With r2SCAN+U+rVV10, we obtain for Ti7F27 (P1) a mean atomic volume of 15.3 Å³ per atom.
Calculations on monoclinic Ta7V7MoPoO40 (Cm) with r2SCANh yield a mean atomic volume of 16.2 Å³ per atom.
Calculations on rhombohedral Hf7Ta9N24 (R-3) with r2SCAN yield a mean atomic volume of 12.1 Å³ per atom.
Calculations on orthorhombic Zr3AlGe2Si3 (Cmcm) with r2SCAN yield a mean atomic volume of 17.4 Å³ per atom.
With r2SCAN+rVV10, we obtain for chalcopyrite CuGaTe2 (I-42d) a mean atomic volume of 26.9 Å³ per atom.
With r2SCAN+rVV10, we obtain for phe-BeP2N4 a mean atomic volume of 9.2 Å³ per atom.
With r2SCAN, we obtain for tetragonal Cu2PtI5 (I4/m) a mean atomic volume of 29.1 Å³ per atom.
Calculations on orthorhombic Na2ZnSe2 (Ibam) with HSE06 yield a mean atomic volume of 24.0 Å³ per atom.
With r2SCAN+rVV10, we obtain for hexagonal CsTa7Mo2N10 (P-6m2) a mean atomic volume of 11.3 Å³ per atom.
Calculations on monoclinic RhAsSe (P21) with r2SCAN+rVV10 yield a mean atomic volume of 17.6 Å³ per atom.
Calculations on Ag2HgSnTe3S (Cm) with r2SCAN+rVV10 yield a mean atomic volume of 30.7 Å³ per atom.
Calculations on V2O5 (Pnma) with r2SCAN+D4 yield a mean atomic volume of 12.5 Å³ per atom. Experimentally, V2O5 (Pmmn) has a volume of 12.80 Å³/atom (292 K, diffraction).
Calculations on rhombohedral Ti2InN (R-3m) with r2SCAN yield a mean atomic volume of 14.6 Å³ per atom.
With r2SCAN, we obtain for monoclinic Be13C5N2 (C2) a mean atomic volume of 6.8 Å³ per atom.
Calculations on monoclinic Be2GeSiAs4 (Pc) with r2SCAN+rVV10 yield a mean atomic volume of 19.2 Å³ per atom.
Calculations on triclinic Cs3RbTlAl3S8 (P-1) with r2SCAN yield a mean atomic volume of 29.1 Å³ per atom.
Calculations on cubic CaYbNi4 (F-43m) with r2SCAN yield a mean atomic volume of 14.8 Å³ per atom.
Calculations on tetragonal Ti4CuAu3 (P4mm) with r2SCAN yield a mean atomic volume of 16.2 Å³ per atom.
With r2SCAN+rVV10, we obtain for tetragonal CuHg2AlSe4 (I-4) a mean atomic volume of 24.8 Å³ per atom.
Calculations on orthorhombic AgCu2PtO4 (Pnnm) with r2SCAN yield a mean atomic volume of 12.2 Å³ per atom.
Calculations on SrY11Zn2Se10 (P4/nmm) with r2SCAN yield a mean atomic volume of 24.6 Å³ per atom.
With r2SCAN+U, we obtain for cubic Sc3MoO6 (Ia-3) a mean atomic volume of 12.0 Å³ per atom.
Calculations on triclinic Ni16Pt15AuGe7Si24B (P1) with r2SCAN yield a mean atomic volume of 13.8 Å³ per atom.
With LDA, we obtain for NaSc7HfTiN10 (R3m) a mean atomic volume of 11.0 Å³ per atom.
With r2SCAN+rVV10, we obtain for tetragonal TiNiAl2 (P4/mmm) a mean atomic volume of 13.7 Å³ per atom.
With r2SCAN+U, we obtain for Y2WMoO6 (P21/c) a mean atomic volume of 12.4 Å³ per atom.
With r2SCAN, we obtain for KHf2ZrC2O2 (R-3m) a mean atomic volume of 13.5 Å³ per atom.
With r2SCAN+rVV10, we obtain for tetragonal Th2Pt2PbSn (P-4m2) a mean atomic volume of 26.2 Å³ per atom.
With r2SCAN+rVV10, we obtain for triclinic Fe6SnSe14 (P-1) (spin polarisation off) a mean atomic volume of 17.7 Å³ per atom.
Calculations on Cd3GeTe4 (I-42m) with r2SCAN+rVV10 yield a mean atomic volume of 35.5 Å³ per atom.
Calculations on rhombohedral Li2SbAsO6 (R3) with r2SCAN+rVV10 yield a mean atomic volume of 10.2 Å³ per atom.
Calculations on hexagonal K3TaF8 (P63mc) with r2SCAN+rVV10 yield a mean atomic volume of 14.8 Å³ per atom. When it is measured, the volume is 15.53 Å³/atom (298 K, diffraction).